First-principles data

GeBr$_{2}$ in P$\bar{3}$m1 by vdW-DF-C09 -> V/N 28.4 A^3/atom; vs expt.: GeBr2 (P21/c): volume = 30.49 Å³/atom (diffraction)